Calculated properties

DFT (r2SCAN) predicts that n = 2 Ruddlesden–Popper Sr3Ti2O7 has an electronic permittivity of 4.91, a lowest optical vibration at Γ of 85 cm⁻¹, a highest vibration at Γ, with the longitudinal shift of 742 cm⁻¹, a lowest polar vibration of 93 cm⁻¹ and a static birefringence of 8.32. Measurements on it find an electronic permittivity of 4.7 (powder, infrared reflectivity fit).

DFT (r2SCAN) predicts that ScCuAsBr (P-3m1, No. 164) has an electronic permittivity of 9.37, a lowest optical vibration at Γ of 34 cm⁻¹, a highest vibration at Γ, with the longitudinal shift of 288 cm⁻¹ and a mean frequency of the polar vibrations of 152 cm⁻¹.

DFT (r2SCAN) gives CsPaO3 (Pm-3m, No. 221) an electronic permittivity of 4.59, a lowest optical vibration at Γ of 111 cm⁻¹, a highest vibration at Γ, with the longitudinal shift of 627 cm⁻¹ and a mean frequency of the polar vibrations of 263 cm⁻¹.

DFT (r2SCAN) gives Cs3AgCl2 (P4/mmm, No. 123) an electronic permittivity of 4.11, a lowest optical vibration of 31 cm⁻¹, a highest vibration at Γ, with the longitudinal shift of 149 cm⁻¹ and a frequency of Ag with the other atoms held of 50 cm⁻¹.

DFT (r2SCAN) predicts that Dy3GaO6 (Cmc21, No. 36) has an electronic permittivity of 3.88, a lowest optical vibration at Γ of 75 cm⁻¹, a highest vibration at Γ, with the longitudinal shift of 687 cm⁻¹ and a mean frequency of the polar vibrations of 241 cm⁻¹.

DFT (r2SCAN) gives magnesium metaphosphate (MgP2O6) (C2/c, No. 15) an electronic permittivity of 2.49.

DFT (r2SCAN) predicts that MgAs2O6 (P-31m) has an electronic permittivity of 3.45, a lowest optical vibration at Γ of 196 cm⁻¹ and a highest vibration at Γ, with the longitudinal shift of 793 cm⁻¹.

DFT (r2SCAN) predicts that KCuSe (P63/mmc, No. 194) has an electronic permittivity of 6.45.

DFT (r2SCAN) gives NaAlPo2 (I4/mcm, No. 140) an electronic permittivity of 8.44.

DFT (r2SCAN) predicts that Ba2CaF6 (P-3m1) has an electronic permittivity of 2.26, a lowest optical vibration of 61 cm⁻¹ and a top vibration frequency of 441 cm⁻¹.

DFT (r2SCAN) predicts that Ac3AlS6 (Cmc21, No. 36) has an electronic permittivity of 4.94, a lowest optical vibration at Γ of 49 cm⁻¹, a highest vibration at Γ, with the longitudinal shift of 454 cm⁻¹ and a mean frequency of the polar vibrations of 144 cm⁻¹.

DFT (r2SCAN) gives sodium hexafluoroantimonate(V) (NaSbF6) (P312, No. 149) an electronic permittivity of 1.90, a lowest optical vibration at Γ of 80 cm⁻¹, a highest vibration at Γ, with the longitudinal shift of 695 cm⁻¹ and a mean frequency of the polar vibrations of 184 cm⁻¹.

DFT (r2SCAN) gives Tl2Au2ThTe4 (C2/m, No. 12) an electronic permittivity of 13.55.

DFT (r2SCAN) predicts that LuOBr (P4/nmm) has an electronic permittivity of 3.85, a lowest optical vibration at Γ of 58 cm⁻¹, a highest vibration at Γ, with the longitudinal shift of 594 cm⁻¹ and a mean frequency of the polar vibrations of 65 cm⁻¹.

DFT (r2SCAN) predicts that cadmium hexacyanoruthenate(II) (Cd2Ru(CN)6) (P-31m, No. 162) has an electronic permittivity of 3.67.

DFT (r2SCAN) gives Li6ZnO4 (P42/nmc, No. 137) an electronic permittivity of 2.97.

DFT (r2SCAN) predicts that zircon lutetium orthovanadate has an electronic permittivity of 4.14, a lowest optical vibration at Γ of 97 cm⁻¹, a highest vibration at Γ, with the longitudinal shift of 972 cm⁻¹ and a mean frequency of the polar vibrations of 212 cm⁻¹.

DFT (r2SCAN) gives K2YScO4 (P2/c) an electronic permittivity of 3.47, a lowest optical vibration at Γ of 113 cm⁻¹, a highest vibration at Γ, with the longitudinal shift of 582 cm⁻¹, a lowest polar vibration of 189 cm⁻¹ and a static birefringence of 1.39.

DFT (r2SCAN) predicts that Pb2GeF8 (C2/m, No. 12) has an electronic permittivity of 2.67, a lowest optical vibration at Γ of 59 cm⁻¹ and a highest vibration at Γ, with the longitudinal shift of 687 cm⁻¹.

DFT (r2SCAN) gives TaOCl3 (Immm) an electronic permittivity of 3.71.

DFT (r2SCAN) predicts that alpha-germanium monotelluride has an electronic permittivity of 37.40. When it is measured, the electronic permittivity is 36 (295 K).

DFT (r2SCAN) gives NbO2(ClO2) (Cc, No. 9) an electronic permittivity of 4.10.

DFT (r2SCAN) gives LiBr2 (I4/mmm, No. 139) an electronic permittivity of 3.25.

DFT (r2SCAN) gives neodymium niobate (NdNbO4) (P21/c, No. 14) an electronic permittivity of 4.87, a lowest optical vibration at Γ of 60 cm⁻¹, a highest vibration at Γ, with the longitudinal shift of 843 cm⁻¹ and a mean frequency of the polar vibrations of 182 cm⁻¹.